{"formula": "Cs3SnF5", "sg": "Pm", "xc": "DFT (r2SCAN)", "E_form [eV/atom]": -2.75}
{"formula": "GdFeB4", "sg": "Pbam", "xc": "DFT (r2SCAN)", "volumetric mass density [g cm⁻³]": 7.27, "ΔE vs. competing phases [meV/atom]": -4, "crystal binding energy relative to isolated atoms [eV/atom]": 6.12, "density of states at the Fermi level [per eV per atom]": 0.20}
{"formula": "Th2S3-type Ti2O3", "sg": "Pnma", "xc": "DFT (r2SCAN)", "bulk modulus [GPa]": 258, "experimental value": "bulk modulus = 296 GPa (powder, synchrotron X-ray diffraction in a diamond anvil cell)"}
{"formula": "La5CuGe3", "sg": "P63/mcm", "xc": "DFT (r2SCAN)", "V/N [Å³ per atom]": 28.0}